DFT results

NiCoRu2Si8 in P4mm, #99, at 3 GPa by PBEsol -> density of states within about 0.4 eV of the Fermi energy 0.399 states/eV per atom
Al2TiLaO6 in I-42m, #121 by PBE -> largest local spin magnetic moment μ_spin 1.025 Bohr magnetons
GeO2 (germania) in C2/c, #15 by rigid-ion Morse (force field) -> mean atomic volume 14 Å3/atom [experiment: GeO2 (P42/mnm): volume = 9.20 Å³/atom (diffraction)]
Ga5BAsSb5 in Pmm2, #25 by PBEsol -> mean atomic volume 26 Å3/atom
Mg2AsI in P3m1, -2.25% biaxial strain in the (10-10) plane by r2SCAN0 -> computed band gap 3.3 eV
δ-tungsten mononitride in P-6m2, #187 by r2SCAN+rVV10 -> density of states within about 0.2 eV of the Fermi energy 0.483 states/eV per atom, average vF 7.504 10⁵ m/s, Hill-averaged shear modulus GH 184.3 GPa, Young's modulus (Voigt–Reuss–Hill average) 482.6 GPa, energy relative to wurtzite -77.98 meV/atom, ν (Hill average) 0.309 [experiment: WN (phase not stated): Young's modulus = 390 GPa (single crystal)]
MoNbN2 in P-6m2, #187, at 10 GPa by PBEsol -> volume strain εV -2.683 %
Bi2Pt2ZrSr in R3m, #160, +2.25% biaxial strain in the (0001) plane by PET-MAD-S 1.6 (machine-learned potential) -> total energy per atom referenced to zero strain 11.21 meV/atom, average in-plane normal stress (+ tensile, − compressive) 3.008 GPa
cubic perovskite lead metastannate in Pm-3m, #221, at 4 GPa by PBEsol -> mean atomic volume 13 Å3/atom [experiment: PbSnO3 (Fd-3m) at ambient pressure: volume = 15.39 Å³/atom (diffraction)]
HgCl2 (mercury(II) chloride), freestanding sheet, on the lattice of CdCl2 by PBE0@PBE -> CBM depth below vacuum 4.1 eV
K2ZnF2Cl2 in I4/mmm by PBEsol -> mean atomic volume 22 Å3/atom
Zn4HgS5 in R3m, #160 by PBE -> mean atomic volume 21 Å3/atom
CdZnS2 in Ima2 by r2SCAN -> computed band gap 1.9 eV
GaCuCl4 in Cmmm, #65 by rev-vdW-DF2 -> mean atomic volume 21 Å3/atom [experiment: GaCuCl4 (P-42c): volume = 24.90 Å³/atom (288 K, diffraction)]
D019 GaTi3 by PET-OMat-S (machine-learned potential) (remark: without LO-TO splitting) -> top zone-centre optical mode 270 cm-1
LiNaS2 in P6_3/mmc, #194, +0.8% uniaxial strain along [1-100] by RPBE (remark: doubtful: the differences between the cells may be largely numerical noise or rounding) -> hole effective mass (harmonic mean over directions) 0.800 m_e